Within DFT-PBE, the (111) surface of Ag [Fm-3m] (7.2 Å film) is found to have a work function of 4.50 eV. As measured, it has a work function of 4.5 eV (single crystal, (111) face, 298 K, UPS secondary electron cutoff).

Within DFT-PBE, the (100) surface of Ru2GeSi [P21] (9.5 Å film) (remark: doubtful: it includes the strain energy of another functional's geometry) is found to have a surface energy of 1.72 J/m2.

Within PBE+rVV10L, a 2D sheet of monoclinic NbSSe [Pm] (2 layers) is found to have a density of states within about 0.2 eV of the Fermi level of 0.776 states/eV per atom.

Within HSE03, trigonal ordered W0.5Mo0.5S0.75Se1.25 [P3m1] is found to have a computed widest gap near the Fermi level of 0.929 eV and a computed gap between filled and empty levels of 0.929 eV.

Within DFT-PBEsol, CuAl2-type FeZr2(101) surface (8.3 Å film) is found to have a surface energy of 2.02 J/m2.

Within rev-vdW-DF2, a 2D sheet of orthorhombic CrVO2Cl2 [Pmm2] (1 layer) is found to have a mean distance to the nearest neighbour of 2.091 Å, a height between the outermost atoms of 5.143 Å, a lattice constant a of 3.235 Å and a lattice constant b of 3.812 Å.

Ba2ZrTiO6 [Fm-3m] was studied in DFT (r2SCAN) (remark: doubtful: two programs disagree under PBEsol), where its static dielectric constant equals 126.0.

orthorhombic RuSeTe(100) surface [Pmn21] (9.8 Å film) was studied in DFT-PBE, where its surface energy equals 1.06 J/m2.

Within vdW-DF, orthorhombic VTaP2(100) surface [Imm2] (9.7 Å film) is found to have a work function of 4.58 eV.

Within DFT-PBEsol, orthorhombic ordered Ta0.5Nb0.5N(110) surface [Cmc21] (8.2 Å film) is found to have a surface energy of 3.24 J/m2.

rhombohedral GeSb2Te4 [R3m] was studied in r2SCAN+rVV10, where its computed band gap equals 0.18 eV.

tetragonal NbZrHfN3 [I4mm] was studied in PET-OMat-S (machine-learned potential), where its shear modulus (Hill average) equals 124.5 GPa, its Young's modulus (Hill average) equals 322.5 GPa, its elastic constant C11 equals 445.6 GPa, its elastic constant C12 equals 244.2 GPa, its elastic constant C13 equals 115.5 GPa and its elastic constant C33 equals 516.2 GPa.

A neutral F vacancy in CaF2 [Fm-3m] (24-atom cell, Ca-rich) was studied in DFT-PBEsol, where its formation energy equals 0.69 eV.

Substitutional Li on the Na site (LiNa) (site 1 of 2) in monoclinic Ag2Na3Cl5 [C2/m] (1 in 9) was studied in DFT (r2SCAN) (remark: doubtful: it includes the strain energy of another functional's geometry), where its substitution energy equals 0.17 eV.

rhombohedral ordered Cd0.5Zn0.5Se0.5Te0.5(11-20) surface [R3m] (10.9 Å film) was studied in DFT-PBE, where its ionization potential equals 5.44 eV.

Within PBE+D3(BJ), CdI2-type VTe2 is found to have a volume of 23.3 Å³/atom. In experiments on VTe2 (C2/m), the volume is 24.47 Å³/atom (diffraction).